| Crystal | Symmetry | Case | Theory | Remark | Result | lab value |
|---|---|---|---|---|---|---|
| ordered MoSe$_{1.5}$Te$_{0.5}$ | Pm | indium substituting for molybdenum (InMo) (next to 2 Mo, 5 Se and 1 Te), 1 of 8 replaced | r²SCAN+D3(BJ) | - | electronic density of states near the Fermi level (within about 0.4 eV) 0.297 states/eV per atom | - |
| In3VO4 | Imm2 | - | vdW-DF-C09 | - | hole conductivity effective mass (directional harmonic mean) 0.404 m0 | - |
| TaMo2C2 | C2/m | - | MACE-MPA-0 (machine-learned potential) | - | cell volume per atom 11.9 Å³/atom | - |
| CuCdGaS$_3$ | Cm | (010) facet, t$_{film}$ = 5.7 Å | r2SCAN meta-GGA | - | theoretical band gap 1.49 eV | - |
| ZnSiN2 | I-42d | - | M06-2X | - | theoretical band gap 7.60 eV | - |
| ScBi$_2$S$_4$Cl | C2/m | - | DFT (PBEsol) | - | mean interatomic distance between sulfur and its 3 nearest neighbouring atoms 2.630 Å | - |
| Na$_2$TiNi$_2$S$_4$ | C2/m | (010) facet, t$_{film}$ = 3.5 Å | r2SCAN meta-GGA | - | EA 4.41 eV | - |
| NbW2S3Se3 | Cm | - | vdW-DF | - | electronic density of states near the Fermi level (within about 0.4 eV) 0.337 states/eV per atom | - |
| Hf$_2$ZrRhAu$_2$Al$_3$ | Amm2 | neutral hydrogen interstitial ($\mathrm{H_{i}}$), 36-atom supercell | r2SCAN meta-GGA | - | maximum host-atom displacement Δr$_{max}$ 0.072 Å | - |
| Sc$_3$Zn$_2$In | P4/mmm | - | r²SCAN+D3(BJ) | - | electronic density of states near the Fermi level (within about 0.4 eV) 0.647 states/eV per atom | - |
| AuGeAs$_2$ | I$\bar{4}$2d | gallium substituting for gold (GaAu), 1 of 8 replaced | HSE06 hybrid DFT | - | electronic density of states near the Fermi level (within about 0.4 eV) 0.309 states/eV per atom | - |
| trivanadium tetrasulfide | C2/m | (110) facet, t$_{film}$ = 9.2 Å | PET-OMat-S (machine-learned potential) | not the ground state | surface energy 0.85 J m⁻² | - |
| YTlGeBr$_6$ | P312 | (11$\bar{2}$0) facet, t$_{film}$ = 7.2 Å | r2SCAN meta-GGA | - | surface energy 0.14 J m⁻² | - |
| Zn$_2$PBr | P$\bar{4}$m2 | neutral missing bromine atom (VBr), 32-atom supercell | r2SCAN meta-GGA | - | average outward relaxation of the first-neighbor shell around the defect -0.079 Å; maximum host-atom displacement Δr$_{max}$ 0.080 Å | - |
| Sr2Pt6BSb | R-3m | - | BEEF-vdW | - | electronic density of states near the Fermi level (within about 0.4 eV) 0.337 states/eV per atom | - |
| NiAgCu$_2$In$_2$ | P3m1 | - | PET-OMat-S (machine-learned potential) | - | bulk modulus 101 GPa | - |
| Fe$_4$Pt$_3$Pd$_2$ | C2/m | - | MACE-MPA-0 (machine-learned potential) | - | cell volume per atom 14.3 Å³/atom | - |
| YPtAg$_2$ | I4/mmm | (100) facet, t$_{film}$ = 6.0 Å | r²SCAN+SOC | - | surface energy 1.52 J m⁻² | - |
| CrPt$_5$ | Cmmm | (010) facet, t$_{film}$ = 17.5 Å | HISS | - | electronic density of states near the Fermi level (within about 0.2 eV) 0.433 states/eV per atom; electron spin polarization in an energy window around E$_F$ 11.20 %; maximum local spin moment 3.433 μ_B | - |
| Cs$_2$AgVS$_4$ | Fddd | tin substituting for vanadium ($\mathrm{Sn_{V}}$), 1 of 4 replaced | r2SCAN meta-GGA | doubtful | M$_{tot}$ per cell 1.001 μ_B | - |
| HfTiGe | P4/nmm | neutral O interstitial, 24-atom cell | r2SCAN meta-GGA | - | maximum host-atom displacement Δr$_{max}$ 0.140 Å | - |
| Cs$_2$GaH$_4$F | P4/mmm | - | vdW-DF3-opt1 | - | cell volume per atom 19.4 Å³/atom | - |
| Ti2SiGe3 | C222 | neutral Ge-on-Si antisite, 36-atom cell, from the pure elements | PET-MAD-S 1.6 (machine-learned potential) | - | formation energy E$_f$ 0.11 eV | - |
| manganese aluminum | P4/mmm | - | HSE06 hybrid DFT | - | electronic density of states near the Fermi level (within about 0.4 eV) 0.443 states/eV per atom; electron spin polarization in an energy window around E$_F$ -44.91 %; maximum local spin moment 3.506 μ_B | MnAl (τ, P4/mmm): ordered moment = 1.94 μB (for Mn) |
| Cu8TiPt2 | Cm | - | DFT (PBEsol) | - | E$_{form}$ -0.14 eV per atom | - |
| V$_2$Se$_3$SH$_2$ | Pm | - | vdW-DF2 | - | E$_{form}$ -0.45 eV per atom | - |
| Co$_3$Ag$_2$Al$_3$ | C2 | neutral antisite aluminum on the silver sublattice (AlAg) (next to 2 Ag, 6 Al and 4 Co), pure-element reservoirs, 32-atom supercell | HSE06 hybrid DFT | doubtful: it includes the strain energy of another functional's geometry | formation energy E$_f$ -0.70 eV | - |
| Zr$_2$S$_3$OI$_4$ | P1 | - | SevenNet-l3i5+D3(BJ) (machine-learned potential) | - | cell volume per atom 28.7 Å³/atom | - |
| Hf2ZrC2N | P3m1 | (11-20) surface, 4.9 Å film | DFT (PBEsol) | - | work function φ 3.50 eV | - |
| ZrAuGa | - | (11$\bar{2}$0) slab, thickness ≈ 9 Å, Ag substituted for the outermost Au | DFT-LDA | - | work function φ 4.37 eV | - |
| PbGeTeO$_6$ | P312 | - | r2SCAN meta-GGA | - | length of lattice vector a 5.102 Å; lattice constant c 5.481 Å | a = 5.089, c = 5.449 Å (powder, X-ray diffraction) |
| stannic selenide | R$\bar{3}$m | two-dimensional (2D) nanosheet, 5L | HSE06+D3 | - | cleavage energy 0.21 J m⁻² | - |